Computed values

RuCoCuAl (P4mm, tetragonal), strained +3% in shear between [001] and [110]; PBEsol; calculated band gap: 0.00 eV
CaTa$_2$Sb$_2$O$_{11}$ (Cm, monoclinic); HSE06; calculated band gap: 3.72 eV
NbWZr2S8 (P3m1), at 0.5 GPa; HSE06+D3(BJ); calculated band gap: 0.00 eV
Sr$_2$RuCuZn$_6$ (C2/m, monoclinic), (001) biaxial strain, ε = +2%; BEEF-vdW; calculated band gap: 0.00 eV
Co$_4$Pd$_3$Ni$_3$ (P3m1, trigonal), +2% [11$\bar{2}$0] uniaxial strain, lateral dimensions fixed; HSE06; calculated band gap: 0.00 eV
ordered Al$_{0.2}$Ga$_{0.8}$P$_{0.2}$As$_{0.8}$ (R3m, rhombohedral); PBE0; calculated band gap: 2.37 eV
ordered BaZn$_{3.5}$Cd$_{0.5}$ (P$\bar{4}$m2, tetragonal); r2SCAN; calculated band gap: 0.00 eV
Cu$_2$PtNiAl$_4$ (P4/mmm, tetragonal); LDA; calculated band gap: 0.00 eV
Sr$_2$RhPt$_3$Si$_4$ (P$\bar{4}$m2, tetragonal); r2SCAN+rVV10; calculated band gap: 0.00 eV
In2Al5Sb6As (R3m), -4.5% biaxial strain in the (0001) plane; r2SCAN; calculated band gap: 0.29 eV
PtCu3 (Pmm2); WC; calculated band gap: 0.00 eV; vs observed: PtCu3 (disordered fcc (A1), Fm-3m): band gap 0 eV (metallic, no gap)
B-Ta$_2$O$_5$, (001) biaxial strain, ε = +1.5%; r2SCAN0; calculated band gap: 5.63 eV; vs observed: unstrained Ta2O5 (Amm2): band gap 4.0 eV (powder, diffuse reflectance)